Q: What does PBEsol give for manganese hexafluorotitanate [Fm-3m] ((111) in-plane biaxial strain of -0.5%)?
A: The mean atomic volume is 15 Å^3/atom.

Q: What does PET-OMAD-S (machine-learned potential) give for MgPd$_6$Al [P4/mmm]?
A: The mean atomic volume is 15 Å^3/atom.

Q: What does BEEF-vdW give for Hg$_2$BeTe$_3$ [P-3m1]?
A: The mean atomic volume is 27 Å^3/atom.

Task: estimate the PBEsol result for Y$_4$AuAsSe$_2$ [P2/m] (uniaxial strain ε = -1.6% along [010]).
Answer: mean atomic volume 24 Å^3/atom

Q: What does SevenNet-0 (machine-learned potential) give for CrNi$_2$Al [Pm-3m] (remark: not the ground state)?
A: The mean atomic volume is 12 Å^3/atom.

Q: What does r2SCAN give for Pb$_4$HgTe$_5$ [I4/mmm] ((001) in-plane biaxial strain of +2%)?
A: The mean atomic volume is 35 Å^3/atom.

Q: What does PBEsol give for Fe2Pd3Pt2Ni [Amm2]?
A: The mean atomic volume is 14 Å^3/atom.

In experiments on CaMoO4 (I41/a) at ambient pressure, the volume is 12.99 Å³/atom (298 K, diffraction).
Q: What does HSE06 give for scheelite-type calcium molybdate [I4$_1$/a] (external pressure of 4 GPa)?
A: The mean atomic volume is 13 Å^3/atom.

Q: What does PBEsol give for IrCo3Ni3 [R3m]?
A: The mean atomic volume is 11 Å^3/atom.

Task: estimate the r2SCAN result for ZnMoF$_6$ [R-3].
Answer: mean atomic volume 13 Å^3/atom

Task: estimate the r2SCAN result for Nb$_6$GeSb [Pm-3].
Answer: mean atomic volume 18 Å^3/atom

Q: What does PBEsol give for FeNi$_7$B$_4$ [Cmm2]?
A: The mean atomic volume is 9 Å^3/atom.

Q: What does SevenNet-0 (machine-learned potential) give for Ti$_6$Co$_4$Si$_3$Ge$_3$ [Amm2]?
A: The mean atomic volume is 14 Å^3/atom.

Task: estimate the MACE-MPA-0 (machine-learned potential) result for Ba$_2$ScTaO$_6$ [P4/mmm].
Answer: mean atomic volume 14 Å^3/atom

Task: estimate the HSE06 result for Na2HF [P4/mmm].
Answer: mean atomic volume 13 Å^3/atom

Q: What does r²SCAN+rVV10 give for Mo$_2$As$_3$ [C2/m]?
A: The mean atomic volume is 17 Å^3/atom.

Task: estimate the r2SCAN result for Cu$_3$SF$_8$ [C222].
Answer: mean atomic volume 14 Å^3/atom

Q: What does PET-OMAD-S (machine-learned potential) give for VNi$_2$Si [P2$_1$/m] (external pressure of 5 GPa)?
A: The mean atomic volume is 11 Å^3/atom.

Q: What does PBEsol give for RbCaVI2Cl4 [C2] (spins ferromagnetic)?
A: The mean atomic volume is 33 Å^3/atom.

Measurements on unstrained NbIr (P4/mmm) find a volume of 15.66 Å³/atom (diffraction).
Q: What does PET-MAD-S 1.6 (machine-learned potential) give for L10 NbIr ((100) in-plane biaxial strain of -1.6%)?
A: The mean atomic volume is 16 Å^3/atom.

Q: What does optB88-vdW give for Sr$_3$SnS [Pm-3m]?
A: The mean atomic volume is 36 Å^3/atom.

Q: What does PBEsol give for hexagonal zinc metatitanate (uniaxial strain ε = +0.5% along [0001])?
A: The mean atomic volume is 10 Å^3/atom.

Task: estimate the r2SCAN result for Zr$_4$Fe$_7$Ge$_6$ [Im-3m].
Answer: mean atomic volume 15 Å^3/atom

Q: What does r2SCAN give for VAl$_{12}$ [Im-3]?
A: The mean atomic volume is 16 Å^3/atom.

Task: estimate the HSE06 result for Au$_7$Zn$_2$ [P-31m].
Answer: mean atomic volume 17 Å^3/atom

Task: estimate the r²SCANh result for MgAl$_2$P$_2$ [P6$_3$/mmc].
Answer: mean atomic volume 19 Å^3/atom

Task: estimate the PBEsol result for indium(I) sulfide [Fmm2].
Answer: mean atomic volume 24 Å^3/atom

Q: What does HSE06+D3(BJ) give for Hf4TiSSe9 [P3m1]?
A: The mean atomic volume is 23 Å^3/atom.

Task: estimate the SevenNet-0 (machine-learned potential) result for FeNiF6 [R-3] (at 8 GPa).
Answer: mean atomic volume 11 Å^3/atom

Task: estimate the PBEsol result for MgCu$_2$WN$_4$ [I-42m].
Answer: mean atomic volume 12 Å^3/atom

Task: estimate the PBEsol result for TaRhAu [I4mm].
Answer: mean atomic volume 16 Å^3/atom

In experiments on SbO2IF8 (P21/c) at ambient pressure, the volume is 14.60 Å³/atom (diffraction).
Q: What does r²SCAN+D3(BJ) give for SbO$_2$IF$_8$ [P2$_1$/c] (external pressure of 8 GPa)?
A: The mean atomic volume is 11 Å^3/atom.